Relaxed structures from a DFT study of Mo on Si's site in Si2CN4 (Aea2)

They can include metastable forms and reference structures, such as a clean host or a free molecule. Learned potentials proposed many of the starting structures, and made any amorphous part.

A periodic cell (24 C, 96 N and 48 Si atoms), relaxed in r2SCAN with forces of up to 0.14 eV/Å left:
168
Lattice="0 -13.9259 0 0 0 -14.5487 10.9346 -6.963 -7.2743" pbc="T T T"
N 10.797 -8.192 -21.572
N 10.24 -17.153 -21.078
Si 7.656 -18.105 -19.392
Si 10.392 -16.769 -19.41
Si 8.748 -9.815 -19.409
N 10.725 -15.131 -19.177
N 8.402 -8.18 -19.171
C 8.197 -6.993 -19.165
N 7.993 -5.807 -19.1
N 8.883 -17.14 -18.653
N 10.254 -10.184 -18.653
N 7.519 -10.757 -18.649
Si 8.725 -16.76 -16.981
Si 7.676 -11.114 -16.972
Si 4.947 -9.77 -16.979
Si 10.412 -9.794 -16.985
Si 5.986 -4.136 -16.968
N 10.787 -8.163 -16.753
N 8.34 -15.134 -16.733
C 8.195 -13.937 -16.746
N 8.05 -12.74 -16.701
N 5.352 -8.149 -16.734
C 5.461 -6.948 -16.737
N 5.568 -5.748 -16.679
N 7.51 -17.726 -16.225
N 10.244 -17.11 -16.233
N 6.158 -10.745 -16.226
N 3.427 -10.108 -16.231
N 8.898 -10.145 -16.23
N 4.788 -3.137 -16.227
Si 10.402 -16.747 -14.557
Si 0.542 -11.129 -14.56
Si 3.264 -9.76 -14.552
Si 8.754 -9.774 -14.556
Si 2.23 -4.128 -14.553
Si 7.658 -18.068 -14.546
Si 4.937 -16.706 -14.549
Si 6.005 -11.077 -14.545
N 5.3 -15.081 -14.285
N 10.756 -15.119 -14.295
C 5.464 -13.888 -14.303
N 0.191 -12.765 -14.317
N 5.628 -12.695 -14.256
N 2.851 -8.144 -14.273
N 8.418 -8.141 -14.305
C 8.199 -6.957 -14.31
C 2.762 -6.942 -14.32
N 7.979 -5.773 -14.255
N 2.675 -5.739 -14.306
C 0.024 -0.034 -14.335
N 6.151 -17.675 -13.802
N 8.893 -17.117 -13.803
N 2.053 -10.746 -13.807
N 7.523 -10.72 -13.802
N 4.787 -10.099 -13.805
N 10.259 -10.147 -13.796
N 0.703 -3.821 -13.802
N 3.422 -3.135 -13.798
Si 8.727 -16.748 -12.129
Si 2.211 -11.092 -12.128
Si 7.678 -11.101 -12.131
Si 4.944 -9.761 -12.122
Si 10.418 -9.786 -12.12
Si 0.556 -4.169 -12.123
Si 5.99 -4.126 -12.132
Si 3.271 -2.796 -12.117
N 8.329 -15.123 -11.886
C 2.742 -13.91 -11.874
C 8.197 -13.925 -11.906
N 2.59 -12.715 -11.868
N 8.063 -12.726 -11.868
N 10.803 -8.163 -11.852
C 0.011 -6.985 -11.896
C 5.457 -6.944 -11.892
N 5.58 -5.746 -11.888
N 2.895 -15.104 -11.815
N 5.331 -8.143 -11.836
N 0.236 -5.801 -11.829
N 7.512 -17.722 -11.382
N 10.243 -17.104 -11.38
N 0.693 -10.743 -11.378
N 6.161 -10.742 -11.385
N 3.427 -10.121 -11.378
N 8.899 -10.14 -11.376
N 2.064 -3.78 -11.375
N 4.788 -3.15 -11.371
Si 7.658 -18.097 -9.711
Si 10.387 -16.756 -9.701
Si 4.945 -16.74 -9.692
Si 0.537 -11.11 -9.703
Si 5.999 -11.11 -9.712
Si 3.272 -9.774 -9.699
Si 8.745 -9.806 -9.695
Si 2.214 -4.14 -9.699
C 0.011 -13.932 -9.482
C 5.475 -13.93 -9.462
N 5.611 -12.734 -9.473
C 2.753 -6.955 -9.454
C 8.199 -6.993 -9.461
N 7.997 -5.806 -9.469
N 5.34 -15.127 -9.389
N 10.694 -15.119 -9.423
N 0.171 -12.737 -9.429
N 2.908 -8.15 -9.416
N 8.401 -8.18 -9.393
N 2.601 -5.76 -9.429
N 6.152 -17.729 -8.953
N 8.882 -17.152 -8.951
N 7.517 -10.773 -8.958
N 2.051 -10.742 -8.954
N 10.253 -10.189 -8.95
N 4.788 -10.142 -8.953
N 0.697 -3.787 -8.951
N 3.426 -3.167 -8.95
Si 8.723 -16.795 -7.275
Si 2.209 -11.102 -7.278
Si 7.669 -11.147 -7.282
Si 4.952 -9.794 -7.275
Si 10.415 -9.819 -7.277
Si 5.987 -4.163 -7.278
Si 0.543 -4.147 -7.275
Si 3.272 -2.81 -7.274
N 8.351 -15.169 -7.001
N 2.893 -15.115 -6.996
C 8.188 -13.975 -7.05
C 2.74 -13.92 -7.034
N 8.028 -12.78 -7.037
N 2.587 -12.724 -7.011
N 5.37 -8.181 -6.99
C 0.002 -6.964 -7.043
C 5.466 -6.979 -7.038
N 0.182 -5.773 -7.005
N 5.562 -5.777 -7.024
N 7.504 -17.764 -6.524
N 6.156 -10.782 -6.527
N 0.692 -10.743 -6.532
N 8.898 -10.189 -6.533
N 3.429 -10.133 -6.53
N 2.055 -3.779 -6.529
N 4.788 -3.176 -6.529
Si 4.942 -16.746 -4.854
Si 0.534 -11.105 -4.854
Si 3.269 -9.777 -4.855
Si 2.215 -4.143 -4.855
Si 6.002 -11.116 -4.845
N 5.329 -15.124 -4.598
C 0.011 -13.929 -4.615
C 5.477 -13.929 -4.605
N 0.154 -12.732 -4.593
N 2.895 -8.155 -4.576
C 2.752 -6.959 -4.616
N 2.611 -5.762 -4.596
N 5.627 -12.734 -4.549
N 6.149 -17.719 -4.098
N 2.051 -10.745 -4.107
N 4.784 -10.138 -4.105
N 0.698 -3.801 -4.101
N 3.425 -3.167 -4.105
Si 2.212 -11.087 -2.429
Si 0.56 -4.161 -2.424
Si 3.272 -2.792 -2.433
N 2.902 -15.09 -2.199
C 2.745 -13.897 -2.191
C 0.012 -6.979 -2.181
N 0.269 -5.801 -2.152
N 2.594 -12.702 -2.127
N 0.692 -10.739 -1.683
N 2.063 -3.76 -1.676

A periodic cell (12 C, 1 Mo, 48 N and 23 Si atoms, charge -1, atomic moments summing to 2.5 μB), relaxed in r2SCAN with forces of up to 0.20 eV/Å left:
84
Lattice="10.9346 0 0 5.4673 -6.963 -7.2743 5.4673 6.963 -7.2743" pbc="T T T"
C 16.42 0.041 -14.343
N 19.312 -1.169 -11.896
C 19.172 0.029 -11.946
C 13.635 0.087 -11.865
N 19.031 1.228 -11.942
N 13.91 -1.091 -11.825
N 13.368 1.261 -11.835
Si 7.751 -4.213 -9.806
Si 13.191 -4.118 -9.685
Si 15.942 -2.862 -9.745
Si 10.422 -2.801 -9.724
Si 16.922 2.761 -9.71
Si 11.43 2.872 -9.715
Si 14.22 4.157 -9.68
Si 8.655 4.133 -9.622
N 10.699 -1.148 -9.513
C 16.417 -0.059 -9.474
C 10.91 0.037 -9.52
N 16.529 1.139 -9.5
N 11.115 1.226 -9.476
N 16.297 -1.252 -9.383
N 17.153 -3.902 -9.212
N 8.932 -3.243 -8.984
N 12.946 3.24 -8.964
N 11.681 -3.707 -8.948
N 14.471 -3.257 -8.877
N 7.49 3.078 -8.919
N 15.714 3.706 -8.946
N 10.201 3.795 -8.929
N 5.816 -6.146 -7.54
N 13.378 -1.116 -7.464
Mo 5.672 -4.177 -7.295
Si 11.483 -4.089 -7.279
Si 8.724 -2.85 -7.316
Si 14.116 -2.632 -7.275
Si 13.11 2.878 -7.291
Si 15.927 4.002 -7.261
Si 10.368 4.186 -7.271
N 8.431 -1.184 -7.193
C 13.442 0.072 -7.246
Si 7.691 2.753 -7.237
C 5.684 6.641 -7.224
N 11.164 -5.735 -7.054
C 8.332 0.004 -7.079
N 13.485 1.252 -7.007
N 10.756 5.815 -7.03
N 8.266 1.203 -6.917
N 5.604 5.479 -6.828
N 14.365 3.798 -6.564
N 7.517 -3.701 -6.506
N 12.976 -3.695 -6.508
N 10.244 -3.165 -6.529
N 6.139 2.93 -6.513
N 11.598 3.223 -6.542
N 8.839 3.854 -6.534
N 15.555 -2.625 -6.381
Si 7.61 -4.047 -4.865
Si 10.39 -2.811 -4.85
Si 11.481 2.843 -4.868
Si 8.74 4.238 -4.86
Si 14.239 4.167 -4.898
Si 13.133 -4.104 -4.847
Si 6.05 2.808 -4.809
Si 4.837 -2.618 -4.72
N 10.806 -1.187 -4.6
C 10.947 0.013 -4.637
N 11.089 1.21 -4.625
N 5.79 1.21 -4.364
C 5.457 0.064 -4.25
N 13.04 3.167 -4.2
N 10.26 3.84 -4.155
N 11.597 -3.812 -4.106
N 6.089 -3.677 -4.109
N 8.873 -3.134 -4.085
N 7.552 3.266 -4.076
N 4.808 3.792 -4.126
N 3.342 -3.131 -4.022
N 5.141 -1.085 -4.049
N 2.784 1.133 -2.4
C 2.749 -0.053 -2.203
C 8.263 0.018 -2.17
N 8.024 1.198 -2.199
N 8.498 -1.162 -2.087
N 2.731 -1.243 -1.97

A periodic cell (12 C, 1 Mo, 48 N and 23 Si atoms, charge -2, atomic moments summing to 1.6 μB), relaxed in r2SCAN with forces of up to 0.10 eV/Å left:
84
Lattice="10.9346 0 0 5.4673 -6.963 -7.2743 5.4673 6.963 -7.2743" pbc="T T T"
C 11.132 0.015 -14.501
C 16.429 0.053 -14.34
N 13.881 -1.158 -11.916
N 19.264 -1.264 -11.805
C 18.992 -0.092 -11.757
C 13.674 0.028 -11.81
N 18.648 1.056 -11.626
N 13.45 1.203 -11.648
Si 16.999 2.744 -9.773
Si 7.651 -4.23 -9.677
Si 13.175 -4.072 -9.674
Si 15.968 -2.91 -9.656
Si 10.376 -2.779 -9.671
Si 11.517 2.898 -9.708
Si 8.737 4.08 -9.688
Si 14.288 4.18 -9.725
N 16.424 -1.263 -9.463
C 16.465 -0.058 -9.471
C 10.927 0.063 -9.476
N 11.193 1.242 -9.451
N 10.654 -1.115 -9.446
N 16.494 1.155 -9.418
N 17.056 -4.017 -9.013
N 11.647 -3.701 -8.956
N 14.399 -3.118 -8.951
N 15.797 3.765 -8.974
N 8.873 -3.22 -8.946
N 7.562 3.057 -8.937
N 13.031 3.278 -8.946
N 10.272 3.8 -8.926
Si 11.511 -4.065 -7.275
Si 14.224 -2.657 -7.278
N 13.539 -1.077 -7.297
Si 7.721 2.756 -7.256
Si 13.188 2.915 -7.279
Si 15.947 4.113 -7.311
Si 10.425 4.185 -7.266
Si 8.667 -2.935 -7.246
C 13.579 0.115 -7.151
N 5.452 5.815 -7.184
N 11.209 -5.732 -7.068
Mo 5.529 -4.828 -6.952
N 8.288 -1.273 -6.998
C 8.16 -0.077 -6.994
N 13.601 1.313 -6.965
N 10.717 5.832 -7.015
N 8.035 1.13 -6.925
N 7.554 -3.96 -6.499
N 12.995 -3.665 -6.545
N 10.252 -3.169 -6.538
N 15.728 -2.692 -6.514
N 6.217 3.208 -6.504
N 11.684 3.27 -6.516
N 8.929 3.756 -6.514
N 14.43 3.874 -6.536
N 15.084 -5.098 -5.936
Si 13.416 -4.313 -4.976
Si 10.51 -2.861 -4.859
Si 11.506 2.822 -4.852
Si 7.7 -4.125 -4.839
Si 4.951 -2.685 -4.836
Si 6.049 2.866 -4.821
Si 14.233 4.113 -4.831
Si 8.793 4.169 -4.84
C 10.962 -0.008 -4.689
N 11.063 1.196 -4.722
N 10.844 -1.204 -4.614
N 5.677 1.247 -4.593
C 5.44 0.073 -4.445
N 5.194 -1.087 -4.231
N 11.744 -3.809 -4.146
N 6.227 -3.628 -4.076
N 3.493 -3.234 -4.058
N 8.975 -3.183 -4.102
N 13.048 3.087 -4.121
N 7.56 3.226 -4.084
N 4.822 3.827 -4.086
N 10.298 3.799 -4.104
N 8.528 -1.129 -2.185
C 2.76 -0.084 -2.184
C 8.275 0.053 -2.204
N 2.73 1.118 -2.231
N 8.019 1.232 -2.173
N 2.79 -1.29 -2.076

A periodic cell (12 C, 1 Mo, 48 N and 23 Si atoms, charge -4, atomic moments summing to 1.4 μB), relaxed in r2SCAN with forces of up to 0.17 eV/Å left:
84
Lattice="10.9346 0 0 5.4673 -6.963 -7.2743 5.4673 6.963 -7.2743" pbc="T T T"
C 11.139 0.111 -14.421
C 16.429 0.06 -14.346
N 13.894 -1.153 -11.9
N 19.261 -1.269 -11.76
C 13.691 0.036 -11.8
C 18.961 -0.104 -11.681
N 13.5 1.213 -11.622
N 18.589 1.034 -11.52
Si 16.974 2.763 -9.765
Si 7.654 -4.238 -9.694
Si 13.174 -4.07 -9.676
Si 15.975 -2.919 -9.656
Si 10.375 -2.791 -9.682
Si 11.518 2.9 -9.716
Si 8.725 4.072 -9.697
Si 14.293 4.179 -9.721
N 16.41 -1.26 -9.477
N 10.661 -1.121 -9.471
C 16.454 -0.054 -9.453
C 10.93 0.058 -9.491
N 11.194 1.237 -9.446
N 16.488 1.157 -9.37
N 17.065 -4.031 -9.052
N 11.646 -3.698 -8.952
N 8.875 -3.223 -8.954
N 14.4 -3.117 -8.963
N 15.782 3.779 -8.963
N 7.551 3.066 -8.934
N 13.024 3.279 -8.946
N 10.266 3.79 -8.926
N 13.495 -1.081 -7.366
Si 11.518 -4.045 -7.26
Si 14.23 -2.665 -7.275
Si 7.694 2.769 -7.255
Si 13.208 2.925 -7.277
Si 10.422 4.182 -7.271
Si 15.99 4.263 -7.3
Si 8.671 -2.944 -7.248
C 13.547 0.107 -7.194
N 11.195 -5.723 -7.072
N 5.563 5.819 -7.095
Mo 5.492 -4.966 -6.965
N 8.304 -1.261 -7.036
C 8.179 -0.066 -7.016
N 13.582 1.304 -6.982
N 10.732 5.833 -7.025
N 8.065 1.142 -6.934
N 7.588 -3.969 -6.51
N 12.988 -3.651 -6.539
N 10.259 -3.144 -6.54
N 15.71 -2.603 -6.512
N 6.19 3.17 -6.514
N 11.684 3.271 -6.523
N 8.921 3.768 -6.517
N 14.434 3.885 -6.54
N 14.977 -5.131 -5.871
Si 13.576 -4.423 -5.049
Si 7.691 -4.131 -4.862
Si 4.939 -2.713 -4.857
Si 11.509 2.829 -4.857
Si 14.24 4.123 -4.85
Si 10.501 -2.871 -4.847
Si 6.043 2.849 -4.839
Si 8.786 4.175 -4.842
C 10.953 -0.002 -4.695
N 11.058 1.203 -4.737
N 10.825 -1.195 -4.621
N 5.699 1.226 -4.563
C 5.461 0.049 -4.412
N 5.222 -1.112 -4.194
N 11.7 -3.816 -4.129
N 6.222 -3.644 -4.082
N 3.486 -3.244 -4.052
N 8.947 -3.159 -4.109
N 13.054 3.089 -4.141
N 7.554 3.227 -4.089
N 4.82 3.807 -4.089
N 10.296 3.804 -4.114
N 2.774 1.118 -2.298
N 8.503 -1.127 -2.193
C 2.778 -0.083 -2.205
C 8.265 0.056 -2.202
N 7.993 1.233 -2.186
N 2.817 -1.286 -2.077

A periodic cell (24 C, 1 Mo, 96 N and 47 Si atoms, charge -4, atomic moments summing to 1.5 μB), relaxed in r2SCAN with forces of up to 0.13 eV/Å left:
168
Lattice="0 -13.9259 0 0 0 -14.5487 10.9346 -6.963 -7.2743" pbc="T T T"
Si 10.474 -16.85 -19.619
Si 7.713 -18.073 -19.467
Si 8.767 -9.791 -19.409
C 8.166 -6.989 -19.196
N 7.917 -5.812 -19.194
N 10.874 -15.167 -19.091
N 8.363 -8.178 -19.099
N 8.966 -17.2 -18.682
N 7.543 -10.759 -18.627
N 10.267 -10.164 -18.637
Si 8.807 -16.798 -17.037
Si 7.703 -11.134 -16.963
Si 10.424 -9.795 -16.977
Si 6.025 -4.119 -17.011
Si 4.971 -9.781 -16.934
N 8.418 -15.154 -16.784
C 8.239 -13.964 -16.776
N 8.05 -12.77 -16.702
N 10.781 -8.167 -16.689
N 5.388 -8.15 -16.691
C 5.502 -6.949 -16.745
N 5.618 -5.747 -16.74
N 7.544 -17.716 -16.256
N 10.271 -17.135 -16.178
N 6.197 -10.758 -16.197
N 8.921 -10.178 -16.2
N 3.469 -10.123 -16.189
N 4.82 -3.138 -16.248
Si 7.681 -18.098 -14.585
Si 4.963 -16.764 -14.556
Si 2.185 -4.081 -14.567
Si 10.398 -16.777 -14.51
Si 6.033 -11.117 -14.519
Si 3.291 -9.782 -14.495
Si 8.756 -9.823 -14.524
N 8.039 -5.814 -14.365
N 5.362 -15.142 -14.268
C 5.498 -13.945 -14.301
C 10.919 -13.941 -14.292
N 5.639 -12.748 -14.277
Mo 0.14 -11.208 -14.327
N 8.336 -8.204 -14.278
N 3.007 -8.101 -14.291
C 8.191 -7.008 -14.345
C 2.757 -6.919 -14.328
N 2.529 -5.73 -14.316
N 10.727 -15.13 -14.248
N 6.166 -17.76 -13.829
N 8.881 -17.161 -13.795
N 7.564 -10.82 -13.774
N 4.858 -10.118 -13.774
N 10.277 -10.145 -13.784
N 0.703 -3.638 -13.815
N 3.452 -3.178 -13.813
N 2.155 -10.757 -13.747
Si 0.522 -4.167 -12.184
Si 8.672 -16.843 -12.104
Si 7.735 -11.168 -12.082
Si 2.202 -11.108 -12.104
Si 4.987 -9.856 -12.076
Si 10.416 -9.781 -12.094
Si 6.003 -4.24 -12.147
Si 3.271 -2.846 -12.133
N 0.139 -5.79 -11.982
N 5.501 -5.844 -11.985
N 8.157 -15.222 -11.927
C 2.723 -13.96 -11.87
C 8.152 -14.016 -11.901
N 10.818 -8.15 -11.878
C 0.041 -7.013 -11.938
C 5.46 -7.046 -11.888
N 2.906 -15.158 -11.838
N 2.548 -12.772 -11.829
N 8.134 -12.806 -11.84
N 5.379 -8.241 -11.758
N 7.518 -17.907 -11.395
N 10.219 -17.068 -11.401
N 6.2 -10.852 -11.356
N 8.914 -10.157 -11.356
N 2.052 -3.833 -11.4
N 4.792 -3.247 -11.409
N 3.5 -10.234 -11.314
N 0.807 -10.651 -11.233
Si 7.718 -18.313 -9.662
Si 4.962 -16.83 -9.734
Si 10.308 -16.661 -9.703
Si 6.047 -11.169 -9.664
Si 3.308 -9.848 -9.666
Si 2.2 -4.195 -9.729
N 10.405 -14.954 -9.626
C 10.917 -13.872 -9.552
Si 0.595 -11.097 -9.647
Si 8.757 -9.729 -9.644
N 5.255 -15.174 -9.53
C 5.461 -13.989 -9.482
C 2.739 -7.02 -9.466
C 0.03 -13.934 -9.429
N 5.648 -12.798 -9.38
N 0.212 -12.745 -9.369
N 2.939 -8.207 -9.417
N 2.536 -5.829 -9.446
N 8.404 -8.176 -9.334
N 8.101 -5.889 -9.218
N 8.754 -17.04 -9.078
N 6.135 -17.818 -8.986
N 10.256 -10.288 -8.961
N 3.427 -3.236 -8.982
N 2.105 -10.787 -8.857
N 7.546 -10.809 -8.936
N 4.823 -10.196 -8.912
N 0.703 -3.805 -8.947
C 8.71 -7 -8.814
C 9.79 -6.944 -7.71
Si 8.492 -16.564 -7.44
N 7.587 -15.086 -7.419
Si 7.709 -11.132 -7.256
Si 10.37 -9.633 -7.345
N 10.49 -8.004 -7.265
Si 0.548 -4.155 -7.269
Si 5.99 -4.188 -7.306
Si 3.272 -2.841 -7.318
N 10.071 -19.646 -7.23
C 7.814 -13.923 -7.194
Si 2.228 -11.118 -7.193
Si 4.971 -9.805 -7.25
N 2.885 -15.133 -7.094
C 2.738 -13.938 -7.017
N 5.318 -8.179 -6.99
C 5.454 -6.981 -7.016
N 0.173 -5.785 -7.003
N 5.55 -5.783 -6.952
N 8.021 -12.76 -6.914
N 2.589 -12.748 -6.88
N 9.95 -16.433 -6.682
N 7.464 -17.683 -6.563
N 4.77 -3.19 -6.559
N 6.181 -10.761 -6.497
N 0.704 -10.745 -6.476
N 8.914 -10.198 -6.503
N 3.457 -10.145 -6.478
N 2.062 -3.789 -6.533
Si 4.968 -16.74 -4.894
Si 2.239 -4.12 -4.851
Si 0.534 -11.077 -4.786
Si 6.031 -11.099 -4.824
Si 3.3 -9.78 -4.807
N 5.339 -15.107 -4.653
C 0.012 -13.912 -4.586
C 5.482 -13.912 -4.626
C 2.802 -6.941 -4.609
N 2.668 -5.743 -4.622
N 0.162 -12.717 -4.545
N 5.615 -12.716 -4.535
N 2.948 -8.137 -4.546
N 6.186 -17.686 -4.131
N 2.081 -10.743 -4.086
N 4.821 -10.125 -4.066
N 0.725 -3.786 -4.111
N 3.45 -3.127 -4.118
Si 2.132 -10.984 -2.355
Si 0.589 -4.153 -2.422
Si 3.302 -2.725 -2.439
N 3.024 -14.999 -2.215
C 2.706 -13.828 -2.162
N 0.505 -5.82 -2.183
N 2.41 -12.663 -2.069
N 0.691 -10.452 -1.734
N 2.091 -3.684 -1.691

A periodic cell (24 C, 1 Mo, 96 N and 47 Si atoms, charge -4, atomic moments summing to 1.5 μB), relaxed in r2SCAN with forces of up to 0.15 eV/Å left:
168
Lattice="0 -13.9259 0 0 0 -14.5487 10.9346 -6.963 -7.2743" pbc="T T T"
N 10.241 -16.65 -21.095
N 9.681 -19.299 -20.47
Si 8.355 -18.532 -19.775
Si 10.402 -16.683 -19.44
Si 8.74 -9.767 -19.401
C 10.855 -13.914 -18.971
N 8.288 -8.211 -18.98
C 7.936 -7.057 -19.035
N 7.515 -5.917 -18.999
N 10.611 -15.08 -18.8
N 8.966 -17.316 -18.659
N 7.546 -10.805 -18.677
N 10.252 -10.124 -18.649
Si 8.668 -16.882 -17.058
Si 7.677 -11.185 -17.003
Si 4.925 -9.818 -16.964
Si 10.385 -9.764 -16.98
Si 5.952 -4.158 -17.037
C 10.908 -20.865 -16.778
N 8.242 -15.227 -16.834
C 8.15 -14.027 -16.821
N 8.056 -12.818 -16.745
N 5.325 -8.202 -16.684
N 10.72 -8.133 -16.686
C 5.431 -6.992 -16.707
N 5.538 -5.795 -16.655
N 7.469 -17.79 -16.211
N 10.198 -17.134 -16.229
N 6.163 -10.813 -16.246
N 3.411 -10.215 -16.249
N 8.884 -10.199 -16.231
N 4.718 -3.245 -16.18
Si 10.358 -16.781 -14.565
Si 6 -11.152 -14.564
Si 3.207 -9.936 -14.552
Si 8.718 -9.824 -14.562
Si 7.624 -18.104 -14.546
Si 4.882 -16.803 -14.537
C 0.32 -13.885 -14.518
Si 2.167 -4.248 -14.526
N 0.139 -1.195 -14.417
N 5.247 -15.165 -14.255
N 10.698 -15.133 -14.301
C 5.444 -13.976 -14.299
C 10.885 -13.944 -14.347
N 5.658 -12.787 -14.277
Mo 0.143 -11.995 -14.334
N 2.873 -8.265 -14.297
N 8.338 -8.196 -14.317
C 2.701 -7.075 -14.299
C 8.161 -7.002 -14.302
N 2.542 -5.872 -14.237
N 7.986 -5.812 -14.22
N 6.125 -17.735 -13.77
N 8.858 -17.15 -13.792
N 2.146 -10.98 -13.813
N 7.521 -10.8 -13.804
N 4.814 -10.154 -13.837
N 10.232 -10.163 -13.8
N 0.654 -3.859 -13.796
N 3.385 -3.259 -13.774
Si 2.197 -11.146 -12.166
Si 4.94 -9.808 -12.162
Si 8.733 -16.782 -12.109
Si 7.677 -11.121 -12.118
Si 10.403 -9.814 -12.117
Si 0.512 -4.163 -12.12
Si 5.975 -4.148 -12.092
Si 3.232 -2.818 -12.124
N 2.884 -15.116 -11.909
N 8.366 -15.132 -11.897
C 8.223 -13.937 -11.886
N 5.35 -8.176 -11.902
N 10.841 -8.205 -11.863
C 5.469 -6.976 -11.888
C 2.705 -13.924 -11.806
N 8.083 -12.738 -11.824
N 0.159 -5.766 -11.779
N 5.59 -5.777 -11.812
N 2.55 -12.744 -11.612
N 10.241 -17.146 -11.388
N 6.162 -10.764 -11.381
N 0.755 -10.615 -11.376
N 3.451 -10.161 -11.392
N 8.873 -10.115 -11.384
N 2.025 -3.779 -11.358
N 4.75 -3.179 -11.355
N 7.486 -17.704 -11.349
Si 0.521 -11.057 -9.751
Si 7.659 -18.02 -9.65
Si 10.477 -16.904 -9.655
Si 4.908 -16.725 -9.682
Si 6.015 -11.077 -9.694
Si 3.266 -9.788 -9.737
Si 8.765 -9.747 -9.697
Si 2.182 -4.134 -9.692
N 5.179 -15.063 -9.484
C 5.443 -13.889 -9.459
N 0.161 -12.713 -9.518
N 2.922 -8.143 -9.484
C 2.724 -6.956 -9.482
N 5.699 -12.711 -9.381
N 8.463 -8.107 -9.447
C 8.219 -6.923 -9.45
N 2.532 -5.766 -9.417
N 7.938 -5.753 -9.433
N 8.898 -17.064 -8.973
N 2.035 -10.715 -8.955
N 7.515 -10.674 -8.953
N 10.243 -10.196 -8.954
N 4.779 -10.124 -8.959
N 6.144 -17.627 -8.908
N 0.673 -3.761 -8.944
N 3.398 -3.181 -8.933
Si 8.749 -16.625 -7.283
N 8.007 -15.047 -7.284
Si 2.197 -11.085 -7.289
Si 7.718 -11.029 -7.275
Si 4.944 -9.735 -7.287
Si 10.489 -9.688 -7.292
Si 0.517 -4.155 -7.28
Si 3.244 -2.82 -7.252
C 8.066 -13.851 -7.157
Si 6.025 -4.062 -7.199
C 2.685 -13.923 -7.07
N 2.577 -12.721 -7.051
C 5.435 -6.898 -7.066
N 0.133 -5.788 -7.064
N 2.783 -15.125 -7.043
N 8.107 -12.645 -6.992
N 5.266 -8.098 -7.045
N 5.583 -5.707 -7.049
N 7.559 -17.694 -6.555
N 0.68 -10.74 -6.54
N 6.186 -10.67 -6.539
N 3.434 -10.134 -6.542
N 8.924 -10.034 -6.54
N 2.021 -3.803 -6.517
N 4.745 -3.129 -6.495
Si 0.542 -11.119 -4.854
Si 6.019 -11.099 -4.878
Si 3.282 -9.816 -4.852
Si 4.89 -16.745 -4.781
Si 2.164 -4.169 -4.834
C 5.344 -13.889 -4.665
N 0.173 -12.773 -4.694
N 5.629 -12.713 -4.681
C 0.038 -0.041 -4.656
N 5.036 -15.045 -4.606
N 2.903 -8.185 -4.588
C 2.733 -6.993 -4.629
N 2.557 -5.801 -4.62
N 2.076 -10.797 -4.147
N 4.806 -10.14 -4.11
N 0.627 -3.885 -4.101
N 3.313 -3.166 -4.085
N 6.062 -17.608 -4.047
N 2.794 -12.813 -2.383
Si 2.182 -11.217 -2.44
Si 0.489 -4.249 -2.408
Si 3.21 -2.882 -2.389
C 2.776 -14.007 -2.226
N 0.002 -8.286 -2.219
C 0.048 -7.086 -2.206
N 0.099 -5.872 -2.157
N 2.806 -15.204 -2.049
N 0.658 -11.033 -1.795
N 2.014 -3.906 -1.664

A periodic cell (12 C, 1 Mo, 48 N and 23 Si atoms, charge -3, atomic moments summing to 2.3 μB), relaxed in r2SCAN with forces of up to 0.19 eV/Å left:
84
Lattice="10.9346 0 0 5.4673 -6.963 -7.2743 5.4673 6.963 -7.2743" pbc="T T T"
C 16.425 0.053 -14.34
N 13.88 -1.155 -11.91
N 19.261 -1.266 -11.781
C 13.677 0.034 -11.81
C 18.965 -0.101 -11.7
N 13.463 1.209 -11.646
N 18.595 1.037 -11.537
Si 16.985 2.758 -9.778
Si 7.656 -4.236 -9.688
Si 13.174 -4.07 -9.671
Si 15.973 -2.907 -9.658
Si 10.377 -2.784 -9.67
Si 11.514 2.9 -9.71
Si 8.727 4.072 -9.699
Si 14.286 4.18 -9.72
N 16.416 -1.256 -9.462
N 10.66 -1.117 -9.451
C 16.455 -0.048 -9.451
C 10.928 0.061 -9.48
N 11.191 1.24 -9.447
N 16.483 1.163 -9.377
N 17.062 -4.023 -9.04
N 14.401 -3.115 -8.958
N 15.783 3.774 -8.963
N 11.647 -3.701 -8.949
N 8.874 -3.221 -8.948
N 7.552 3.066 -8.934
N 13.026 3.274 -8.944
N 10.266 3.796 -8.926
Si 11.517 -4.059 -7.258
Si 14.228 -2.673 -7.275
N 13.539 -1.083 -7.304
Si 7.706 2.77 -7.256
Si 13.198 2.919 -7.276
Si 10.424 4.182 -7.27
Si 15.963 4.186 -7.31
C 5.652 -6.893 -7.218
Si 8.676 -2.934 -7.245
C 13.578 0.109 -7.157
N 5.498 5.832 -7.197
N 11.192 -5.73 -7.07
Mo 5.528 -4.875 -6.964
N 8.296 -1.262 -7.014
C 8.161 -0.067 -7.002
N 13.597 1.308 -6.969
N 10.725 5.829 -7.015
N 8.03 1.14 -6.928
N 7.576 -3.957 -6.5
N 13.003 -3.681 -6.547
N 10.259 -3.153 -6.535
N 15.729 -2.696 -6.522
N 6.208 3.217 -6.502
N 11.684 3.268 -6.52
N 8.928 3.759 -6.513
N 14.433 3.883 -6.537
N 15.02 -5.171 -5.862
Si 13.591 -4.428 -5.052
Si 11.506 2.829 -4.853
Si 7.7 -4.117 -4.844
Si 10.51 -2.866 -4.845
Si 4.946 -2.709 -4.849
Si 6.046 2.866 -4.827
Si 14.236 4.121 -4.837
Si 8.789 4.173 -4.84
C 10.948 0.002 -4.692
N 11.052 1.207 -4.726
N 10.821 -1.191 -4.621
N 5.686 1.243 -4.592
C 5.447 0.066 -4.455
N 5.203 -1.096 -4.253
N 11.713 -3.807 -4.132
N 6.227 -3.634 -4.075
N 3.495 -3.245 -4.058
N 8.956 -3.162 -4.103
N 13.051 3.091 -4.133
N 7.558 3.227 -4.083
N 4.822 3.823 -4.083
N 10.299 3.812 -4.111
N 2.763 1.119 -2.284
N 8.504 -1.129 -2.184
C 2.777 -0.083 -2.206
C 8.263 0.054 -2.201
N 8.007 1.233 -2.176
N 2.811 -1.287 -2.081
